Computed values

With DFT-PBEsol, we obtain for a neutral In-on-Ga antisite in In2GaAlN4 (P3m1) (32-atom cell, from the pure elements) a defect formation energy of 1.12 eV.
With DFT-PBE, we obtain for an InGaBiI(10-10) slab (P63mc) (13.2 Å film) a mean distance to the nearest neighbour of 2.961 Å, a distance between the film's outermost nuclei of 13.37 Å and a shortest distance between two atoms of 2.795 Å.
With DFT-PBEsol, we obtain for a Mg2Sn2As3(11-20) slab (R3m) (8.1 Å film) (remark: doubtful: it includes the strain energy of another functional's geometry) a surface energy of 0.63 J/m².
Calculations on a V_{Te}^0 center in SnCdSeTe (R3m) (28-atom cell) with DFT-r2SCAN yield a mean outward shift of the defect site's first shell of neighbours of -0.154 Å and a largest shift of a host atom of 0.507 Å.
Calculations on a neutral Li vacancy in NaLiNb2O6 (R3) (40-atom cell) with DFT-PBE yield a net spin moment of the cell of 0.998 μB and a largest spin moment on one atom of 0.098 μB.
Calculations on the (110) surface of rock-salt TiN (Fm-3m) (7.5 Å film) with WC yield a calculated band gap of 0.00 eV. Measurements on bulk TiN (rock-salt (B1), Fm-3m) find a band gap of 0 eV (a metal, no gap).
With DFT-PBE, we obtain for Ni4Mn3Al (Im-3m) a density of states within about 0.4 eV of the Fermi level of 0.747 states/eV per atom, a spin polarisation near the Fermi level of -34.19 % and a largest spin moment on one atom of 3.354 μB.
Calculations on α-NaS (P-62m) with PET-OMAD-S (machine-learned potential) yield a volume of 22.2 Å³ per atom. When NaS (R-3m) is measured, the volume is 26.23 Å³/atom (diffraction).